Simulation summary

| compound | symmetry | case | experiment | method | remark | result |
|---|---|---|---|---|---|---|
| C12H32N2Se9 | C2 | - | - | HSE03 | - | calculated band-gap energy 2.31 eV |
| Al4AsBP4 | #82 | - | - | DFT-PBEsol | - | bulk modulus B 95 GPa |
| L12 GeNi3 | - | - | - | DFT (LDA) | - | volume 10.6 Å^3/atom |
| BaF6Ir | #166 | - | - | DFT (LDA) | - | DOS near EF (about ±0.2 eV) 0.932 states/eV per atom; degree of spin polarisation around EF -93.75 %; largest on-site spin moment 0.649 μ_B |
| Co3NiSi4Zr2 | #21 | - | - | WC | doubtful: the smearing may have much effect on the result | magnetic moment per atom 0.00 μB per atom |
| CsNaMg2P2 | P4mm | - | - | DFT (r2SCAN) | - | harmonic mean of the directional hole effective masses 0.744 m₀ |
| C2H9N11O8 | #15 | at p = 2 GPa | - | DFT (LDA) | - | harmonic mean of the directional hole effective masses 3.884 m₀ |
| C20H16Br2 | #2 | at p = 6 GPa | - | vdW-DF2 | - | electron band mass 1.18 m₀ |
| PuSi2 | #65 | - | - | DFT (LDA) | doubtful: the average over energy may be far from the value at the Fermi level itself, and can even change the other way | DOS near EF (about ±0.4 eV) 1.790 states/eV per atom |
| AuIn | #62 | uniaxial strain ∥ [100]: +3.6%, transverse dimensions constant | - | r2SCAN+SOC | - | DOS near EF (about ±0.2 eV) 0.313 states/eV per atom; σ (uniaxial, tension positive) 3.299 GPa |
| K3TaSeTe3 | R3m | - | - | revM11 | - | calculated lowest direct band-gap energy E_dir 6.227 eV |
| alpha-Bi2O5Se | - | +1.5% (010) biaxial strain | Bi2O5Se (Aem2): a = 11.425, b = 16.244, c = 5.487 Å (293 K, diffraction, on the paper's own axes) | r2SCAN+D3(BJ) | - | lattice parameter along the a axis 11.53 Å; unit-cell parameter b 16.10 Å; lattice parameter c 5.562 Å; density ρ 7.423 g/cm³; average nearest-neighbor distance 1.928 Å; minimum first-shell distance around Se 1.698 Å |
| FeLa2LiO6 | #148 | - | - | hybrid DFT (HSE06) | not the ground state | volume 11.2 Å^3/atom |
| F6MnTl2 | #164 | - | - | AM05 | doubtful | electron band mass 4.79 m₀ |
| AlCu2Ga4InLa2 | #25 | -0.75% (100) biaxial strain | - | MACE-MPA-0 (machine-learned potential) | - | volume 20.1 Å^3/atom |
| InMn2NRu | #123 | - | - | PBEsol+DMFT | - | maximum long-time d-shell magnetic moment in the paramagnetic phase 2.337 μ_B; maximum equal-time d-shell moment 2.860 μ_B |
| CaCdOS | #186 | - | - | PBEsol+D3(BJ) | - | calculated band-gap energy 1.84 eV |
| C4F2O2Tl | #2 | uniaxial strain ∥ [010]: +1.5%, transverse dimensions constant | - | DFT-PBEsol | - | energy relative to the unstrained structure -0.027 meV atom⁻¹; σ (uniaxial, tension positive) 0.351 GPa |
| AgCuP6Si4 | #8 | - | - | DFT-PBEsol | - | volume 18.4 Å^3/atom |
| MnPt6Zn5 | #71 | - | - | hybrid DFT (HSE06) | not the ground state | DOS near EF (about ±0.4 eV) 0.187 states/eV per atom; degree of spin polarisation around EF -2.78 %; largest on-site spin moment 4.385 μ_B |
| NV6Zn2 | #123 | - | - | r2SCAN-L | - | volume 12.5 Å^3/atom |
| C14H14N4O6 | #2 | -2.4% uniaxial strain parallel to [010] | unstrained C14H14N4O6 (P-1): volume 8.87 Å³/atom (100 K, diffraction) | HSE06+D3 | - | volume 8.9 Å^3/atom |
| UV2 | #227 | +3% uniaxial strain parallel to [001] | - | HISS | - | volume 15.8 Å^3/atom |
| Mg2CdHgSe4 | I-42m | - | - | hybrid DFT (HSE06) | - | calculated lowest direct band-gap energy E_dir 1.955 eV; harmonic mean of the directional hole effective masses 0.363 m₀ |
| Ru3V | #194 | sheared by +3.6% between the [0001] and [11-20] axes | - | PET-OMat-S (machine-learned potential) | - | energy relative to the unstrained structure 4.715 meV atom⁻¹; shear component of the stress tensor 3.246 GPa |
| As2CoRh | #26 | - | - | DFT (LDA) | doubtful: it includes the strain energy of another functional's geometry | relative total energy (P21/m phase taken as zero) 2.32 meV atom⁻¹ |
| Fe2O5SrY | #123 | - | - | DFT-PBEsol | - | volume 11.4 Å^3/atom |
| AlMg2 | #63 | - | - | DFT (LDA) | - | calculated band-gap energy 0.00 eV |
| PtTa2 | #139 | - | - | DFT (LDA) | - | DOS near EF (about ±0.2 eV) 0.968 states/eV per atom; mean Fermi speed 3.885 10⁵ m/s |
| AgCl6RhTl2 | #225 | - | - | OFR2 | - | electron band mass 0.44 m₀ |
| TlRbSn2O3 | R-3m | - | - | DFT (r2SCAN) | - | E_onset (α = 10 μm⁻¹) 1.945 eV; spectral reflectance at 589 nm 28.66 %; 589 nm refractive index 2.989; extinction coefficient κ (λ = 589 nm) 0.920; 193 nm refractive index 1.579; extinction coefficient κ (λ = 193 nm) 1.186 |
| MoNb2P5Ta2 | #187 | ordering with P-6m2 symmetry, 13% of pairs unlike | - | PET-OMAD-S (machine-learned potential) | - | volume 15.2 Å^3/atom |